{"formula": "tetragonal ordered HfGe₀.₅Si₀.₅O₄", "sg": "#119", "xc": "MACE-MPA-0 (machine-learned potential)", "atomic volume [A^3/atom]": 11.4}
{"formula": "tetragonal WTeO₆", "sg": "#123", "xc": "r2SCAN", "computed bandgap energy [eV]": 1.18}
{"formula": "ZrTiSiGe", "sg": "Pm", "case": "+1.6% uniaxial strain along [010]", "xc": "PBE", "density of states within about 0.4 eV of the Fermi energy [states/eV per atom]": 0.407}
{"formula": "IrNiSi2", "sg": "Pmm2", "xc": "PBEsol", "density of states within about 0.2 eV of the Fermi energy [states/eV per atom]": 0.285, "mean magnitude of the group velocity on the Fermi surface [10⁵ m/s]": 5.437}
{"formula": "GaAl7P8", "sg": "Pm", "case": "+2% uniaxial strain along [010], other dimensions held", "xc": "r2SCAN", "frequency of the lowest Γ-point optical mode (negative values denote imaginary frequencies) [cm^-1]": 102.3, "ε_∞ (isotropic average)": 7.638, "long-wavelength refractive index n_∞ averaged over polarisation directions": 2.764}
{"formula": "tetragonal MnZn₃ intermetallic", "sg": "#123", "case": "+1.6% biaxial strain in the (001) plane", "xc": "PBE", "density of states within about 0.4 eV of the Fermi energy [states/eV per atom]": 0.409, "largest atomic spin magnetic moment [μB]": 2.777, "measured": "unstrained MnZn3 (α): ordered moment = 2.5 μB (for Mn, neutron diffraction)"}
{"formula": "cubic sodium bismuth selenide (Na₃BiSe₃)", "sg": "#198", "xc": "PBE", "a-axis length [Å]": 9.040, "crystallographic density D_x [g cm⁻³]": 4.629, "average distance from each atom to its closest neighbor [Å]": 2.866, "minimum first-shell coordination distance d_min of Se [Å]": 2.730, "first-shell Se bond distance (max.) [Å]": 2.730}
{"formula": "rhombohedral barium titanium oxide", "sg": "#160", "case": "-3.6% uniaxial strain along [1-100]", "xc": "GW (G0W0 from PBE)", "computed min. direct gap [eV]": 4.659, "measured": "unstrained BaTiO3 (tetragonal, P4mm): smallest direct gap = 3.13 eV (single crystal, 298 K, from k^2 extrapolation, optical absorption edge)"}
{"formula": "tetragonal CoNiAl₂ intermetallic", "sg": "#123", "xc": "PBE", "E_form [eV/atom]": -0.63}
{"formula": "orthorhombic palladium platinum silicide (PdPt₃Si₄)", "sg": "#38", "case": "-1% uniaxial strain along [010]", "xc": "PBE", "density of states within about 0.2 eV of the Fermi energy [states/eV per atom]": 0.146}
{"formula": "tetragonal ordered KTa₀.₅Nb₀.₅O₃", "sg": "#123", "case": "+3.6% shear strain between [100] and [001]", "xc": "r2SCAN+rVV10", "remark": "doubtful", "hole effective mass (harmonic mean over directions) [m₀]": 1.529}
{"formula": "monoclinic CrMnPt₂Cd₂ intermetallic", "sg": "#6", "xc": "r2SCAN", "total magnetic moment per atom [μ_B/atom]": 0.00}
{"formula": "monoclinic LiAgP₂S₆", "sg": "#5", "case": "-1% biaxial strain in the (010) plane", "xc": "PBEsol", "atomic volume [A^3/atom]": 20.0}
{"formula": "trigonal PdPtSbCd", "sg": "#156", "xc": "PBEsol", "remark": "doubtful: it includes the strain energy of another functional's geometry", "E_form [eV/atom]": -0.31}
{"formula": "trigonal PtMoSe₃Te", "sg": "#156", "xc": "PBE+D3(BJ)", "crystallographic density D_x [g cm⁻³]": 8.576, "average distance from each atom to its closest neighbor [Å]": 2.576, "a-axis length [Å]": 3.457, "cell length c [Å]": 12.26, "mean bond length between the Pt site and its 6 nearest neighbours [Å]": 2.543}
{"formula": "InP (indium(III) phosphide)", "case": "-3% biaxial strain in the (001) plane", "xc": "GFN1-xTB (tight binding)", "frequency of the lowest Γ-point optical mode (negative values denote imaginary frequencies) [cm^-1]": 343.3}
{"formula": "β-germanium(IV) nitride", "sg": "#176", "case": "started as P63/m", "xc": "PBEsol", "ΔE relative to P31c [meV/atom]": 1.95}
{"formula": "cubic yttrium aluminum nitride (Y₃AlN₄)", "sg": "#215", "xc": "SCAN", "computed bandgap energy [eV]": 1.04}
{"formula": "hexagonal WPI", "sg": "#187", "xc": "TPSS", "density of states within about 0.2 eV of the Fermi energy [states/eV per atom]": 0.572}
{"formula": "AlB2-type yttrium disilicide", "case": "+2% biaxial strain in the (0001) plane", "xc": "PBEsol", "strain along the (0001) plane normal [%]": -1.345}
{"formula": "trigonal mercury zinc sulfide (HgZn₂S₃)", "sg": "#156", "xc": "HSE06@PBE", "computed min. direct gap [eV]": 1.309}
{"formula": "rhombohedral ordered Ga₀.₅Al₁.₅O₃", "sg": "#148", "case": "R-3 order with 12% unlike pairs", "xc": "PBE+D3(BJ)", "remark": "doubtful: it includes the strain energy of another functional's geometry", "E_form [eV/atom]": -2.74}
{"formula": "trigonal Sn₃TiS₄Se₄", "sg": "#156", "xc": "PBEsol", "remark": "doubtful: it includes the strain energy of another functional's geometry", "E_form [eV/atom]": -0.57}
{"formula": "hexagonal tripotassium antimonide", "xc": "PET-OMAD-S (machine-learned potential)", "atomic volume [A^3/atom]": 41.7, "measured": "volume = 42.02 Å³/atom (diffraction)"}